First-principles data

rhombohedral WSSe (R3m, No. 160) by HSEsol -> calculated bandgap 1.3 eV [measured: WSSe (R3m): optical gap = 1.84 eV (film, 1 layer, photoluminescence band centre)]
rhombohedral zinc metasilicate (ZnSiO₃) (R32, No. 155) by HSE06@PBE -> calculated bandgap 4.9 eV
hexagonal Pb₂PtLi₆ (P-62m, No. 189) by PBE (remark: doubtful) -> N(E) within ~0.4 eV of E_F 0.256 states/eV per atom
KInTe2 (I4/mcm) by PET-OMat-S (machine-learned potential) -> formation energy per atom -0.7 eV atom⁻¹
trigonal Ge₂SiC(11-20) slab (P3m1, No. 156), 8.8 Å thick film by r2SCAN -> average nearest-neighbour interatomic distance 2.067 Å, extent of the slab's atomic coordinates along the surface normal 8.261 Å, shortest interatomic distance 1.878 Å
orthorhombic TiHfSi₄(110) slab (F222, No. 22), 4.2 Å thick film by PBEsol (remark: doubtful) -> N(E) within ~0.2 eV of E_F 0.446 states/eV per atom
orthorhombic Ti₃TaSi₄ (Pmmm, No. 47), neutral Ti-on-Ta antisite defect, 32-atom simulation cell, with respect to the elemental phases by LAK (remark: doubtful: it includes the strain energy of another functional's geometry) -> formation energy -0.6 eV
La2GaAlO6 (R-3), (11-20) surface, 10.8 Å film by LDA -> ionization potential 6.6 eV